crystal & symmetry & case & theory & remark & result & experimental value \\
\hline
Ga₆Te₃SeS₂ & Cm & - & PET-OMat-S+D3(BJ) (machine-learned potential) & - & cell volume per atom 26.7 A^3/atom & - \\
SnGe4Si & Cm & (010) surface, 8.2 Å film, hydrogen-capped & HSE12s & - & computed band gap 1.75 eV & - \\
intermetallic PtAu & Pmmn & - & PET-OMAD-S (machine-learned potential) & - & modulus of rigidity (Hill average) 32.57 GPa; E_Hill 92.92 GPa; polycrystalline Poisson's ratio ν (Hill average) 0.426; speed of sound (longitudinal, polycrystalline) 3.525 km/s; vt (polycrystal) 1.263 km/s; ΘD (elastic) 169.8 K & - \\
sodium strontium copper fluoride NaSrCuF₆ & P312 & - & r²SCAN+D4 & - & computed width of the largest electronic gap close to EF 4.786 eV; computed HOMO-LUMO gap 2.182 eV & - \\
intermetallic Pt₃Al & P4/mbm & Sn substitutional on Al, 1 in 8 & rMS-RPBEl & doubtful: it includes the strain energy of another functional's geometry & substitution energy 1.49 eV & - \\
intermetallic W₃Mo₅ & Pmm2 & Cr substitutional on Mo (site 4 of 5), 20% Cr & DFT-PBEsol & - & near-Fermi-level density of states (DOS, window half-width ≈ 0.4 eV) 0.619 states/eV per atom & - \\
Ba3SrCu4O8 & Cm & - & DFT-r2SCAN & doubtful: it includes the strain energy of another functional's geometry & enthalpy of formation -1.89 eV atom⁻¹ & - \\
NiBi4 & P4/nbm & - & DFT-PBEsol & - & cell length a 6.481 angstrom; c-axis length 6.273 angstrom; calculated density 11.28 g/cm3; average nearest-neighbour interatomic distance 2.831 angstrom; minimum interatomic distance 2.831 angstrom & - \\
Cd₂OS & Cm & neutral S-site vacancy (site 1 of 2), 32-atom cell & DFT-HSE06 & - & computed width of the largest electronic gap close to EF 1.623 eV; computed HOMO-LUMO gap 1.623 eV & - \\
gold indium antimonide Au₄InSb & P2/c & neutral In antisite on the Au site (site 2 of 2), 24-atom cell, from the pure elements & DFT-HSE06 & doubtful: it includes the strain energy of another functional's geometry & defect formation energy 0.05 eV & - \\
barium palladium nitride Ba₆PdN & C2/m & - & DFT-PBEsol & - & bulk modulus B0 14 GPa & - \\
RuFeIr4 & Pmmm & (110) surface, 6.5 Å film & HSE03 & - & computed band gap 0.00 eV & - \\
intermetallic Co₂PdPtNi₈ & C2/m & - & DFT-PBEsol & - & cell volume per atom 11.2 A^3/atom & - \\
HfV2O7 & Pa-3 & - & DFT-HSE06 & - & cell length a 8.865 angstrom & a = 8.753 Å (diffraction) \\
Cu3VS4 & I-42m & Mo substituting for V, 1 in 4 & DFT-PBEsol & - & substitution energy 1.17 eV & - \\
YCuSTe & R3̄m & - & DFT-HSE06 & - & cell length a 4.405 angstrom; c-axis length 33.84 angstrom & - \\
titanium sulfide TiS₃ & P2₁/m & - & DFT-r2SCAN & - & computed band gap 0.45 eV & band gap 1.3 eV \\
iridium platinum palladium germanide IrPtPd₂Ge₄ & Pm & - & PET-OMAD-S (machine-learned potential) & - & cell volume per atom 15.7 A^3/atom & - \\
magnesium cadmium sulfide MgCdS₂ & P4̄m2 & neutral S-site vacancy, 32-atom cell, from the pure elements & MACE-MPA-0 (machine-learned potential) & - & defect formation energy 3.24 eV & - \\
YCoBN & P4/nmm & neutral Co-on-Y antisite, 32-atom cell, from the pure elements & DFT-r2SCAN & - & defect formation energy 5.32 eV & - \\
intermetallic Sc₃Pt₂In & P4/mmm & - & DFT-r2SCAN & - & enthalpy of formation -1.07 eV atom⁻¹ & - \\
barium strontium titanium oxide BaSrTi₂O₆ & R3m & - & DFT-PBEsol & doubtful: two programs disagree under PBEsol & modulus of rigidity (Hill average) 64.84 GPa; E_Hill 168.3 GPa; polycrystalline Poisson's ratio ν (Hill average) 0.297; speed of sound (longitudinal, polycrystalline) 6.310 km/s; vt (polycrystal) 3.388 km/s; ΘD (elastic) 488.6 K & - \\
iron germanide Fe₁₃Ge₃ & Pm3̄m & Al substitutional on Fe (site 2 of 4), 1 in 26 & DFT-r2SCAN & - & near-Fermi-level density of states (DOS, window half-width ≈ 0.4 eV) 0.715 states/eV per atom; spin polarisation in the vicinity of the Fermi level -49.21 %; total spin magnetic moment of the cell 61.86 μB; maximum local spin moment 2.859 μB & - \\
SmRhO3 & Pnma & (100) surface, 5.7 Å film & DFT-HSE06 & - & electron affinity 3.61 eV & - \\
intermetallic Mg₄CuIn & C2/c & - & DFT-PBEsol & - & softest optical mode frequency at q = 0 (negative if unstable) 47.46 1/cm & - \\
V2CSi & P63/mmc & neutral C-on-Si antisite, 32-atom cell & TM & - & near-Fermi-level density of states (DOS, window half-width ≈ 0.4 eV) 0.581 states/eV per atom & - \\
lithium zirconium oxide Li₂ZrO₃ & Cmmm & - & DFT (LDA) & doubtful: it includes the strain energy of another functional's geometry & enthalpy of formation -3.05 eV atom⁻¹ & Li2ZrO3 (C2/c): formation enthalpy -3.0405 eV/atom (298.15 K) \\
RhAl6Ge2 & P31m & neutral Rh-on-Ge antisite, 54-atom cell, from the pure elements & WC & doubtful: it includes the strain energy of another functional's geometry & defect formation energy -2.14 eV & - \\
HgZnSe2 & I-42d & (110) surface, 8.3 Å film & DFT-PBEsol & - & electron affinity 4.42 eV & - \\
platinum copper oxide PtCuO₂ & R3̄m & - & DFT-PBEsol & - & near-Fermi-level density of states (DOS, window half-width ≈ 0.4 eV) 0.801 states/eV per atom & - \\
intermetallic Ag₅Al₂(101̄1) surface & R3̄m & 12.5 Å film & DFT-r2SCAN & - & vacuum work function 4.23 eV & - \\
Sc₄BBr₃Cl₂ & C2/m & - & MACE-MPA-0 (machine-learned potential) & - & modulus of rigidity (Hill average) 20.47 GPa; E_Hill 49.54 GPa; polycrystalline Poisson's ratio ν (Hill average) 0.210; speed of sound (longitudinal, polycrystalline) 3.927 km/s; vt (polycrystal) 2.379 km/s; ΘD (elastic) 275.2 K & - \\